Comparing methods with experiment: bulk modulus

### TaSb2 (C2/m)
| source | value | notes |
|---|---|---|
| expt. | 131.2 GPa | monoclinic, third-order Birch-Murnaghan fit, high-pressure synchrotron XRD |
| r2SCAN+rVV10 | 113 GPa | calculated |
| PBEsol | 113.7 GPa | calculated |
| r2SCAN | 109 GPa | calculated |

### SnO2 (Pnma)
| source | value | notes |
|---|---|---|
| expt. | 417 GPa | PbCl2 type |
| r2SCAN | 78 GPa | calculated |

### Pb5Ge3O11 (P3)
| source | value | notes |
|---|---|---|
| expt. | 39.51 GPa | trigonal, single crystal, 298 K, Hill average of single-crystal constants, adiabatic, ultrasonic pulse |
| expt. | 39.44 GPa | trigonal, single crystal, 298 K, Hill average of single-crystal constants, adiabatic, resonance |
| PBEsol | 37 GPa | calculated |
| PBE | 31.1 GPa | calculated |
| PBE0 | 32.3 GPa | calculated |

### zinc-blende InAs
| source | value | notes |
|---|---|---|
| expt. | 60 GPa | zincblende |
| expt. | 58 GPa | 300 K |
| expt. | 59.2 GPa | 4-coordinated |
| expt. | 61 GPa | - |
| PBE0 | 59.7 GPa | calculated |
| HSE06 | 57.5 GPa | calculated |
| LDA | 60 GPa | calculated |

### NaCl-type YTe
| source | value | notes |
|---|---|---|
| expt. | 67 GPa | powder, high-pressure energy-dispersive XRD |
| r2SCAN | 66 GPa | calculated |
| LDA | 74 GPa | calculated |
| PBEsol | 69 GPa | calculated |

### Mn5Si3O12 garnet
| source | value | notes |
|---|---|---|
| expt. | 151.6 GPa | garnet (blythite), isothermal, high-pressure X-ray diffraction |
| PBE0 | 150 GPa | calculated |
| PBE | 132 GPa | calculated |
| LDA | 155 GPa | calculated |

### LaFe4Sb12 (Im-3)
| source | value | notes |
|---|---|---|
| expt. | 88.9 GPa | polycrystal, experimental value quoted from Recknagel et al. |
| expt. | 89 GPa | skutterudite, 298 K, 99% dense |
| PBEsol | 99.9 GPa | calculated |
| PBE | 87.2 GPa | calculated |
| LDA | 107 GPa | calculated |

### Co(IO3)2 (P21)
| source | value | notes |
|---|---|---|
| expt. | 29.8 GPa | powder, high-pressure X-ray diffraction |
| r2SCAN | 37.5 GPa | calculated |
| r2SCAN+U | 37 GPa | calculated |

### HfTe3 (P21/m)
| source | value | notes |
|---|---|---|
| expt. | 45.3 GPa | 295 K, high-pressure synchrotron powder diffraction |
| rVV10 | 36.88 GPa | calculated |
| LDA | 44 GPa | calculated |
| r2SCAN+rVV10 | 35 GPa | calculated |

### α-Na2IrO3
| source | value | notes |
|---|---|---|
| expt. | 100.6 GPa | single crystal, Murnaghan refit |
| r2SCAN | 108 GPa | calculated |

### geikielite (MgTiO3)
| source | value | notes |
|---|---|---|
| expt. | 161 GPa | single crystal, high-pressure single-crystal X-ray diffraction |
| HSE06 | 181 GPa | calculated |
| r2SCAN | 179 GPa | calculated |
| LDA | 187 GPa | calculated |

### EuCo2As2 (I4/mmm)
| source | value | notes |
|---|---|---|
| expt. | 48 GPa | powder, synchrotron XRD in a diamond anvil cell |
| r2SCAN | 86 GPa | calculated |

### rock-salt GaN (Fm-3m)
| source | value | notes |
|---|---|---|
| expt. | 208 GPa | NaCl type, high-pressure phase, equation-of-state fit, high-pressure X-ray diffraction |
| HSE06 | 250.6 GPa | calculated |
| PBEsol | 231.7 GPa | calculated |
| PBE | 207.8 GPa | calculated |

### brannerite-type ZnV2O6 (C2/m)
| source | value | notes |
|---|---|---|
| expt. | 129 GPa | monoclinic ambient phase, 300 K, high-pressure synchrotron powder XRD |
| r2SCAN+rVV10 | 103 GPa | calculated |
| r2SCAN+U | 62 GPa | calculated |
| r2SCAN | 60.7 GPa | calculated |

### LaFeAsO (P4/nmm)
| source | value | notes |
|---|---|---|
| expt. | 100 GPa | powder |
| r2SCAN | 82 GPa | calculated |

### B2 ZrCo (Pm-3m)
| source | value | notes |
|---|---|---|
| expt. | 140 GPa | polycrystal, 296 K, ultrasonic |
| r2SCAN | 133 GPa | calculated |
| PBEsol | 133 GPa | calculated |